Calculated properties

1T-hafnium(IV) selenide [P-3m1], uniaxial [1-100] strain of +0.8% / vdW-DF3-opt1 / computed band gap 0.39 eV [measured: unstrained HfSe2 (P-3m1): band gap 1.1 eV]
orthorhombic Al3Ni5 [Cmmm] / rMS-RPBEl / computed band gap 0.00 eV
Zr4P2Se3S [Pm], -2.25% uniaxial strain along [100], other dimensions held / MS-B86bl / computed band gap 0.00 eV
cubic calcium fluorotitanate (CaTiF6) [Fm-3m] / r²SCAN+D3(BJ)-ATM / computed band gap 5.40 eV
tetragonal AlInO2 [I4mm], uniaxial [110] strain of +1% / HSE06 / computed band gap 3.32 eV
tetragonal In2Lu3Ru4Y3 [I4/mmm] / HISS / computed band gap 0.00 eV
trigonal Cd2Se3Zn [P3m1] / OFR2 / computed band gap 0.81 eV [measured: Cd2Se3Zn (alloy, P63mc): band gap 1.99 eV (295 K, photoluminescence)]
CsRb2KH4 [Cmmm] / AM05 / computed band gap 2.51 eV
tetragonal Ba2In [I4/mcm] / HSE06 / computed band gap 0.00 eV
orthorhombic BiO4Se2Y3 [Amm2] / r²SCAN / computed band gap 2.18 eV
CdMg2O3 [P3m1] / DSH / computed band gap 3.86 eV
tetragonal yttrium oxytelluride (Y2O2Te) [I4/mmm], biaxially strained by +1.6% in the (110) plane, cell otherwise fixed / B3PW91 / computed band gap 2.12 eV
beta-Co2As2O7 [C2/m], at 10 GPa / HISS / computed band gap 5.27 eV
tetragonal FeSiSn [I4/mmm] / HSE06 / computed band gap 0.00 eV
monoclinic Ge2S2Se4Te [C2], with the lattice vectors of Sn2TeSe4S2 / HSE06 / computed band gap 0.55 eV
monoclinic LiNaS2Zn [C2/c] / r²SCAN / computed band gap 3.36 eV [measured: LiNaS2Zn (alloy, P-3m1): band gap 3.41 eV (UV-Vis transmission)]
Ag2InGaSe4 [I-4] / HSE06 / computed band gap 1.20 eV [measured: AgGa0.5In0.5Se2 (alloy, I-42d): band gap 1.4 eV (optical transmission edge)]
LiMgInO3 [Imm2] / HSE06 / computed band gap 4.25 eV
cubic F6FeNb [Fm-3m], biaxially strained by -1% in the (001) plane / MVS / computed band gap 0.00 eV
orthorhombic AlGa5P4Sb2 [Pmm2], biaxially strained by -0.75% in the (001) plane / PBEsol / computed band gap 0.29 eV
rhombohedral La4Sc [R-3m] / HSE03 / computed band gap 0.00 eV
trigonal CMoNZr [P31m] / AM05 / computed band gap 0.00 eV
NbV2In3 [C2/m] / WC / computed band gap 0.00 eV
LaHg3Al [I4mm], -0.5% biaxial strain in the (001) plane / r²SCAN+SOC / computed band gap 0.00 eV